* h-BN, [1-100] axis strained uniaxially by +1.2%: B3PW91 calculated energy gap 5.77 eV; vs experiment: unstrained BN (hexagonal, P63/mmc): band gap = 5.96 eV (indirect)
* MgHfF6 (Fm-3m): HSE06 calculated energy gap 9.76 eV
* YVO4 (I41/amd): GLLB-SC calculated energy gap 4.90 eV; vs experiment: band gap = 3.8 eV (zircon, single crystal, optical absorption and reflectance)
* PbZn4Te3Se2 (C2/m): r2SCAN calculated energy gap 0.00 eV
* CaMg2P2O8 (P-3), constrained to the SrMg2P2O8 lattice: optB88-vdW calculated energy gap 4.66 eV
* ZnGa2GeN4 (I-42m): evGW0@PBEsol calculated energy gap 3.13 eV; vs experiment: ZnGa2GeN4 (alloy, P63mc): band gap = 3.02 eV
* La3As2Bi (P-3m1): rMS-RPBEl calculated energy gap 0.00 eV
* Al6As5Sb (Pmm2): B3PW91 calculated energy gap 2.01 eV